DFT results

rhombohedral Ag$_8$F$_6$S (space group R-3), +0.5% isotropic strain within the (10-10) plane
functional: r2SCANh+SOC
theoretical min. direct gap: 1.114 eV
E$_{strain}$: 0.090 meV/atom
avg. in-plane stress (+ = tension): 0.157 GPa

rhombohedral LaOPZn (space group R-3m), under uniaxial strain of -3% in the [11-20] direction
functional: HSE06
theoretical min. direct gap: 1.947 eV
E$_{strain}$: 8.081 meV/atom
σ (uniaxial, tension positive): -4.681 GPa
experiment: unstrained LaOPZn (P4/nmm): band gap 1.5 eV (approximate)

trigonal CdCl$_6$CsTl (space group P312), +1.5% (0001) biaxial strain, out-of-plane dimension fixed
functional: HSE06
theoretical min. direct gap: 3.424 eV

orthorhombic AlBGa$_2$P$_4$ (space group Amm2), under uniaxial strain of -3% in the [010] direction
functional: HSE06
theoretical min. direct gap: 1.671 eV

tetragonal Br$_2$Cl$_2$Cs$_2$Zn (space group I4/mmm)
functional: HSE06
theoretical min. direct gap: 4.328 eV
Voigt–Reuss–Hill shear modulus: 6.32 GPa
Young's modulus E in the Hill approximation: 16.52 GPa
second-order elastic constant C$_{11}$: 24.62 GPa
second-order elastic constant C$_{12}$: 9.96 GPa
second-order elastic constant C$_{13}$: 8.60 GPa

GeSi5C6 (space group Pmm2), on the lattice of SnSi5C6
functional: TASK
theoretical min. direct gap: 2.017 eV

h-BN (space group P63/mmc), +2.4% biaxial strain in the (0001) plane, other dimensions held
functional: GFN1-xTB (tight binding)
theoretical min. direct gap: 3.855 eV
experiment: BN (hexagonal (h-BN), P63/mmc): smallest direct gap 6.4 eV (film, 300 K, photocurrent spectroscopy)

rhombohedral NaH$_3$N$_3$C$_3$O$_3$Cl (space group R3m), -1.5% isotropic strain within the (0001) plane
functional: HSE06
theoretical min. direct gap: 6.528 eV

tetragonal ordered AlAs$_{0.5}$Sb$_{0.5}$ (space group I-42d), +2.4% (001) biaxial strain, out-of-plane dimension fixed
functional: DD-r2SCANH
theoretical min. direct gap: 1.846 eV

LaIrH6 (space group R-3m), -1.2% biaxial strain in the (11-20) plane
functional: HSE06
theoretical min. direct gap: 3.958 eV

tetragonal CdS$_3$Zn$_2$ (space group I-4m2), +3% isotropic strain within the (001) plane
functional: GW (G0W0@PBE)
theoretical min. direct gap: 2.519 eV

monoclinic As$_2$Ga$_3$InP$_2$ (space group Pm)
functional: LAK
theoretical min. direct gap: 1.160 eV